- Cd2Hg2S3Se [Pm]: PBEsol0 calculated energy band gap 1.43 eV
- Si5 Sn1 [P3m1, No. 156]: GFN1-xTB (tight binding) isotropic shear modulus μ (Hill approximation) 32.60 GPa, Young's modulus (Voigt–Reuss–Hill average) 85.09 GPa, second-order elastic constant C11 115.8 GPa, second-order elastic constant C12 50.24 GPa, second-order elastic constant C13 42.46 GPa, second-order elastic constant C33 155.6 GPa
- B2 Mn4 Ta1 Ti1 [Amm2, No. 38], uniaxial [100] strain of +1.6%: GGA-PBEsol calculated energy band gap 0.00 eV
- F4 H1 Na5 [C2/m, No. 12]: PET-MAD-S 1.6 (machine-learned potential) isotropic shear modulus μ (Hill approximation) 31.54 GPa, Young's modulus (Voigt–Reuss–Hill average) 75.93 GPa, polycrystalline Poisson's ratio ν (Hill average) 0.204, polycrystalline longitudinal sound velocity 5.729 km s⁻¹, isotropic aggregate V_S 3.495 km s⁻¹, θ_D from the mean sound velocity 497.2 K
- C4H12CuN2O4 [P21/c]: r²SCAN max. atomic spin moment m_s 0.621 μB
- NaHgN3O6 [R3]: AM05 calculated min. direct gap 1.641 eV
- PdS2O5 [C2/c], +2.4% biaxial strain in the (010) plane: r²SCAN+rVV10 E_strained − E_unstrained 0.587 meV per atom, average in-plane stress (σ_xx + σ_yy)/2 (tensile > 0) 0.461 GPa
- Al1 Cu1 Si1 Te4 [I4̄, No. 82], -2% isotropic strain within the (001) plane: GGA-PBEsol volume 28.1 A^3/atom
- Cu2 O4 Y1 [I4₁/a, No. 88], under biaxial strain of +3% in the (001) plane, other dimensions fixed: vdW-DF2 total magnetic moment per atom 0.13 μ_B/atom
- Cu1 In1 Sb1 Te4 [Imma, No. 74]: GGA-PBEsol density of states within about 0.4 eV of the Fermi energy 0.562 states/eV per atom, isotropic shear modulus μ (Hill approximation) 10.09 GPa, Young's modulus (Voigt–Reuss–Hill average) 28.47 GPa, polycrystalline Poisson's ratio ν (Hill average) 0.410, polycrystalline longitudinal sound velocity 3.202 km s⁻¹, isotropic aggregate V_S 1.250 km s⁻¹
- C₁₈H₁₀Cl₂ [P1̄, No. 2]: HSE06+D3(BJ) volume 10.4 A^3/atom; vs experiment: volume 10.80 Å³/atom (293 K, diffraction)
- Ag1 Au1 In4 [Ama2, No. 40]: MACE-MPA-0 (machine-learned potential) (remark: doubtful: the cells may differ in a second way, such as a distortion that only some of them made, so their differences needn't come from the stated change) ΔE relative to the P6̄m2 configuration -14.75 meV per atom
- Au1 Mg1 Y2 [Fm3̄m, No. 225]: r²SCAN density of states within about 0.2 eV of the Fermi energy 0.696 states/eV per atom, avg. Fermi velocity v_F 4.150 10⁵ m/s, isotropic shear modulus μ (Hill approximation) 28.83 GPa, Young's modulus (Voigt–Reuss–Hill average) 75.50 GPa, second-order elastic constant C11 91.98 GPa, second-order elastic constant C12 53.08 GPa
- wurtzite ZnTe [P63mc], -1.5% biaxial strain in the (11-20) plane: PBEsol+D3 conduction-band effective mass 0.12 m0; vs experiment: unstrained ZnTe (cubic (Td), F-43m): electron mass 0.12 m_e (single crystal)
- Be3 Cd4 S6 Se1 [R3m, No. 160]: GGA-PBEsol volume 20.4 A^3/atom
- As1 H4 Tl1 [C2, No. 5]: GGA-PBEsol minimum optical phonon frequency ω_min at the Γ point (imaginary modes negative) 33.10 cm^-1, orientationally averaged electronic relative permittivity ε_r,∞ 8.398, long-wavelength index of refraction (isotropic average) 2.898
- Mg2SnSiN4 [I-4]: MACE-MPA-0 (machine-learned potential) bulk modulus B_0 140 GPa
- manganese hexafluorotitanate [Fm3̄m, No. 225], -1% isotropic strain within the (111) plane: DD-r²SCANH total magnetic moment per atom 0.62 μ_B/atom
- Ag1 Au2 Sb1 [P4/mmm, No. 123]: GGA-PBEsol (remark: doubtful) avg. Fermi velocity v_F 7.403 10⁵ m/s
- MgGeAs2 [I-42d]: SevenNet-l3i5+D3(BJ) (machine-learned potential) volume 24.7 A^3/atom
- Au1 Fe1 Pd4 [Pmmm, No. 47], AFM ↑↓↑↓: LDA total magnetic moment per atom 0.00 μ_B/atom
- C1 Co1 Mn1 Si2 Y2 [Cm, No. 8]: PET-OMat-S (machine-learned potential) volume 15.6 A^3/atom
- Ir5Ni3 [I-4m2]: PBEsol+DMFT calculated energy band gap 0.00 eV
- CsCl-type ThBi: HSEsol+SOC calculated energy band gap 0.00 eV
- Ba1 In1 Sn4 [Immm, No. 71]: MACE-MPA-0 (machine-learned potential) volume 31.2 A^3/atom
- Cs2 Ge1 Mg1 S4 [I4̄2m, No. 121]: BLYP+D3 hole conductivity effective mass (directional harmonic mean) 1.039 m0, isotropic shear modulus μ (Hill approximation) 8.15 GPa, Young's modulus (Voigt–Reuss–Hill average) 21.69 GPa, second-order elastic constant C11 37.91 GPa, second-order elastic constant C12 10.60 GPa
- Ga2 Ge1 Ir4 Si1 Sr4 [I4mm, No. 107]: r²SCAN formation energy per atom -0.68 eV/atom
- Ag2 F8 P1 [C2/m, No. 12]: OFR2 (remark: doubtful: it includes the strain energy of another functional's geometry) formation energy per atom -1.85 eV/atom
- α-CO [P213]: r²SCAN+D3(BJ) calculated min. direct gap 6.440 eV
- Be4 Cs1 P3 [P4/mmm, No. 123]: GGA-PBEsol minimum optical phonon frequency ω_min at the Γ point (imaginary modes negative) 73.88 cm^-1
- B2 Ga2 Ru3 [Cmmm, No. 65]: optB88-vdW density of states within about 0.2 eV of the Fermi energy 0.491 states/eV per atom
- Al1 Co7 Fe1 Ta3 [P3m1, No. 156]: HSEsol calculated energy band gap 0.00 eV